Computed values

## Sc2GaN3 (space group P-3m1, trigonal)
SevenNet-0 (machine-learned potential) results
G_VRH: 88.75 GPa
Hill Young's modulus EH: 232.7 GPa
elastic constant C11: 339.7 GPa
elastic constant C12: 157.5 GPa
elastic constant C13: 124.3 GPa
elastic constant C33: 355.6 GPa

## ordered Hg0.125Zn0.875Te (space group Pm, monoclinic)
PBEsol results
directional harmonic mean hole mass ⟨1/mh*⟩⁻¹: 0.168 m₀

## SrAl2ZrO6 (space group Imm2, orthorhombic), at 3 GPa
PBE results
remark: doubtful
directional harmonic mean hole mass ⟨1/mh*⟩⁻¹: 1.323 m₀

## MnHg2Te3 (space group Cm, monoclinic), +1.5% shear strain between [010] and [001]
LDA results
total magnetic moment per atom: 0.00 μ_B/atom

## Au2NiSn (space group Fm-3m, cubic)
MACE-MPA-0 (machine-learned potential) results
atomic volume: 17.3 Å3/atom

## FeCoSn2 (space group P6/mmm), +3.6% biaxial strain in the (0001) plane
PBE results
relative change in the (0001) interplanar spacing: -1.669 %

## Fe2CoNi (space group P2/m, monoclinic)
PBEsol results
a-axis length: 2.411 Å
b-axis length: 3.932 Å
lattice parameter c: 4.658 Å
crystallographic density Dx: 8.751 g/cm3
average distance from each atom to its closest neighbor: 2.401 Å
cell angle beta (conventional cell): 99.79 °

## PtNiGeSi (space group Pmc21, orthorhombic)
PBEsol results
density of electronic states g(E) within roughly 0.2 eV on either side of the Fermi level: 0.277 states/eV per atom

## PdMoS4 (space group Imma)
PBEsol results
density of electronic states g(E) within roughly 0.4 eV on either side of the Fermi level: 0.594 states/eV per atom

## CuZnSe2 (space group R3m, rhombohedral), +2% biaxial strain in the (0001) plane
LDA results
density of electronic states g(E) within roughly 0.2 eV on either side of the Fermi level: 0.526 states/eV per atom
mean magnitude of the group velocity on the Fermi surface: 4.318 10⁵ m/s

## Ni5Cu3Al4 (space group P3m1, trigonal)
PBEsol results
a-axis length: 4.016 Å
lattice parameter c: 9.924 Å
crystallographic density Dx: 7.091 g/cm3
average distance from each atom to its closest neighbor: 2.433 Å
shortest Al–neighbor distance in the first coordination shell: 2.401 Å
d_max from Al to its first coordination shell: 2.949 Å

## ordered Ge0.25Si0.75 (space group R3m, rhombohedral), -0.75% biaxial strain in the (0001) plane
HSE06@PBE results
computed bandgap: 1.00 eV

## ordered CuSe0.5Te0.5 (space group P-6m2, hexagonal)
SCAN results
density of electronic states g(E) within roughly 0.2 eV on either side of the Fermi level: 0.550 states/eV per atom
mean magnitude of the group velocity on the Fermi surface: 6.326 10⁵ m/s

## K2BaMgP2O8 (space group P-3m1), -1% biaxial strain in the (0001) plane
r2SCAN results
ΔE vs. the undeformed cell: 2.291 meV/atom
avg. in-plane stress (+ = tension): -2.431 GPa

## B4C2Sn (space group R3m, rhombohedral)
LDA results
remark: doubtful: it includes the strain energy of another functional's geometry
enthalpy of formation: 0.79 eV atom⁻¹

## BiSbS3, sheet
PBE0@PBE results
remark: doubtful
ionization potential: 6.89 eV

## GaN (gallium nitride)
GW (G₀W₀@PBE) results
computed bandgap: 2.92 eV
experiment: band gap 3.42 eV (wurtzite, 300 K)

## cubic BaCl2 (space group Fm-3m)
PBEsol results
νH: 0.328
vL (polycrystal): 3.735 km/s
transverse elastic wave velocity in the polycrystal: 1.891 km/s
elastic Debye temperature θD: 200.1 K

## layered perovskite Sr2MoO4 (space group I4/mmm, tetragonal)
PBE results
density of electronic states g(E) within roughly 0.2 eV on either side of the Fermi level: 0.377 states/eV per atom

## BaAl4 (space group I4/mmm, tetragonal)
PBE results
minimum optical phonon frequency ω_min at the Γ point (imaginary modes negative): 75.18 cm⁻¹

## ordered Hf0.25Ti0.75O2 (space group C222, orthorhombic), -3% biaxial strain in the (001) plane
GFN1-xTB (tight binding) results
ΔE vs. the undeformed cell: 11.99 meV/atom
avg. in-plane stress (+ = tension): -6.143 GPa

## SnWO5 (space group I4mm)
PBE results
remark: doubtful: it includes the strain energy of another functional's geometry
enthalpy of formation: -1.65 eV atom⁻¹

## ZrN (zirconium nitride) (space group P63/mmc, hexagonal), +1% uniaxial strain along [0001]
SevenNet-l3i5 (machine-learned potential) results
remark: without LO-TO splitting
top zone-centre optical mode: 725 cm⁻¹

## LaPbAlTiO6 (space group F-43m, cubic)
PBEsol results
enthalpy of formation: -2.91 eV atom⁻¹

## NbS2 (niobium disulfide) (space group Pa-3, cubic), at 8 GPa
GFN1-xTB (tight binding) results
atomic volume: 15.7 Å3/atom

## Ga4N2PAs (space group Imm2, orthorhombic)
PBE+D3(BJ) results
crystallographic density Dx: 4.286 g/cm3
average distance from each atom to its closest neighbor: 2.114 Å
a-axis length: 3.674 Å
b-axis length: 13.60 Å
lattice parameter c: 6.404 Å
avg. NN distance at the Ga site (3 neighbors): 2.128 Å

## 2H-WSe2 (space group P63/mmc), at 1.5 GPa
PBE+D3(BJ) results
minimum optical phonon frequency ω_min at the Γ point (imaginary modes negative): 30.89 cm⁻¹

## YCu (space group Pm-3m, cubic), on the lattice of YRh
PBE results
remark: doubtful
density of electronic states g(E) within roughly 0.2 eV on either side of the Fermi level: 0.571 states/eV per atom
mean magnitude of the group velocity on the Fermi surface: 5.963 10⁵ m/s

## Cu2Ni3Sn2 (space group Cm, monoclinic), -1.2% biaxial strain in the (100) plane
PET-OMAD-S (machine-learned potential) results
atomic volume: 14.6 Å3/atom

## ordered Mg0.5Zn0.5Sn2O5 (space group Amm2, orthorhombic), +2% biaxial strain in the (001) plane
r2SCAN results
d_max from Zn to its first coordination shell: 2.386 Å
relative change in the (001) interplanar spacing: -1.493 %

## nitratine (sodium nitrate) (space group R-3c, rhombohedral)
SevenNet-0 (machine-learned potential) results
atomic volume: 13.0 Å3/atom
experiment: volume 12.69 Å³/atom (diffraction)

## CuAu-I ordered InGaAs2 (space group P-4m2)
PBEsol results
G_VRH: 31.97 GPa
Hill Young's modulus EH: 81.68 GPa
elastic constant C11: 108.1 GPa
elastic constant C12: 27.88 GPa
elastic constant C13: 46.67 GPa
elastic constant C33: 91.72 GPa